At the MACE-MPA-0 (machine-learned potential) level, MgGeN2 in P3m1 (+1.5% uniaxial strain along [0001]) shows a lowest optical phonon frequency at Γ (imaginary shown as negative) of 148.3 cm^-1. At the rigid-ion Morse (force field) level, rhombohedral Sn3SiO8 in R-3 shows a cell volume per atom of 10.3 Å^3/atom. At the DFT-PBE level, rhombohedral Co2Zr2PSb in R3m (under 4.5 GPa) shows a dilatation ΔV/V of -2.820 %. At the PET-OMat-S+D3(BJ) (machine-learned potential) level, trigonal Sn2Zr2S7Se in P3m1 (under 1 GPa) shows a cell volume per atom of 22.1 Å^3/atom. According to PBE0@PBE, MgCdZn2S4 in P3m1 (-3% uniaxial strain along [0001]) has a calculated smallest direct gap of 3.570 eV. At the DFT (LDA) level, trigonal manganous chloride in P-3m1 (using the NiCl2 cell parameters) shows a highest spin magnetic moment among all atomic sites of 4.402 Bohr magnetons. At the PET-MAD-S 1.6 (machine-learned potential) level, rhombohedral gold tin antimonide Au4SnSb in R3 (under 8 GPa) shows a cell volume per atom of 19.2 Å^3/atom. According to DFT (LDA), monoclinic SnSi3C2Ge2 in Cm has a DOS near EF (about ±0.2 eV) of 0.065 states/eV per atom. At the DFT-PBE level, tetragonal tin silicide SnSi7 in P-4m2 shows a cell volume per atom of 22.1 Å^3/atom. According to DFT-PBEsol, orthorhombic Ga4In4As7Sb in Amm2 (uniaxially strained by -2.4% along [100], zero transverse strain) has a ⟨dNN⟩ of 2.506 Å, a distance from gallium to the closest atom in its first coordination shell of 2.459 Å and a longest Ga–X distance (X = first-shell neighbor) of 2.580 Å. At the DFT (LDA) level, tetragonal hafnium niobium carbide HfNbC2 in P4/mmm shows a DOS near EF (about ±0.2 eV) of 0.300 states/eV per atom and an average Fermi velocity of 7.017 10⁵ m/s. According to DFT-PBEsol, Mg2CdFeO4 in P4/mmm (at 5 GPa) has a magnetization M of 0.37 μ_B/atom. According to DFT-PBEsol, trigonal Hg2SSe in P3m1 ((0001)-plane biaxial strain: +1.2%) has a strain-induced change in total energy of 1.845 meV per atom and a half-trace of the in-plane stress tensor (compression negative) of 1.030 GPa. According to DFT (LDA), orthorhombic Au-Cu-Sn compound AuCuSn2 in Pnnm has a cell volume per atom of 19.9 Å^3/atom. At the DFT (LDA) level, hexagonal ReSeO6 in P6/mmm (under 1.5 GPa) shows a cell volume per atom of 13.8 Å^3/atom. At the DFT-PBEsol level, HfNb2TiO8 in Cmm2 (+1.5% uniaxial strain along [001]) shows a longest Hf–X distance (X = first-shell neighbor) of 2.086 Å and a strain averaged over the two transverse directions of -0.495 %. According to DFT-PBEsol, tetragonal barium zirconium tin oxide Ba3ZrSn2O9 in P4/mmm has a mh* (harmonic average over directions) of 1.287 m₀. At the DFT-r2SCAN level, trigonal indium scandium oxide InScO3 in P3m1 (remark: doubtful) shows a mh* (harmonic average over directions) of 1.155 m₀. In the lab, BiVO4 (Pbcn) shows a volume of 13.51 Å³/atom (diffraction). According to MACE-MPA-0 (machine-learned potential), tetragonal scheelite BiVO4 in I41/a (started as C2/c) has a cell volume per atom of 13.1 Å^3/atom. According to B3LYP, SnCSi6 in P-42m (+2.25% uniaxial strain along [001], other dimensions held) (remark: doubtful: the k-points may have missed a band edge, or a crossing of bands) has a calculated VBM–CBM gap of 0.74 eV. At the DFT-PBEsol level, orthorhombic PbCsBr2I in Amm2 (under uniaxial strain of +1.5% in the [100] direction) shows a cell volume per atom of 44.1 Å^3/atom. At the MACE-MPA-0+D3(BJ) (machine-learned potential) level, Al4TeSe2S in P3m1 (remark: without LO-TO splitting) shows a maximum zone-center phonon frequency (no LO-TO splitting) of 416 cm^-1. At the DFT (LDA) level, hexagonal cadmium tin selenide CdSnSe2 in P-6m2 shows a calculated VBM–CBM gap of 0.00 eV. According to DFT-PBE, TaCrN2 in P-6 has a heat of formation of -0.69 eV/atom. At the DFT-PBEsol level, tetragonal copper cadmium oxide CuCdO2 in P4/nmm (using the CuZnO2 cell parameters) shows a DOS near EF (about ±0.4 eV) of 0.430 states/eV per atom. According to WC, orthorhombic hafnium zirconium titanium oxide HfZr2TiO8 in Cmmm ((001)-plane biaxial strain: -3%) has a calculated VBM–CBM gap of 2.57 eV. At the DFT-r2SCAN level, cubic Eu-Hg-Al compound Eu2HgAl in Fm-3m shows a heat of formation of -0.43 eV/atom. According to DFT-PBE, cubic PbHfSrBaO6 in F-43m has a me* of 0.33 m₀. At the DFT-r2SCAN level, tetragonal scandium gallium aluminum antimonide ScGaAl2Sb4 in P4/mmm shows a cell volume per atom of 24.3 Å^3/atom. At the PET-OMat-S (machine-learned potential) level, SrEuAl8 in Cmmm (-3% biaxial strain in the (001) plane) shows a strain-induced change in total energy of 14.89 meV per atom and a half-trace of the in-plane stress tensor (compression negative) of -3.764 GPa. According to AM05, monoclinic lithium iron cobalt oxide Li2FeCoO4 in C2/m has a magnetization M of 0.60 μ_B/atom. According to MEAM (force field), Mn3Fe4Ni in C2/m has a bulk modulus K of 160 GPa.